First-principles data

G₀W₀@r²SCAN gives orthorhombic ZnGeN2 [Pna21] (start: r²SCAN) a smallest direct quasiparticle gap from G0W0 on top of r2SCAN of 3.45 eV and a difference between the direct and fundamental band gaps (G0W0 from r2SCAN) of 0.00 eV. In experiments on it, the band gap is 3.2 eV (powder, diffuse reflectance at room temperature).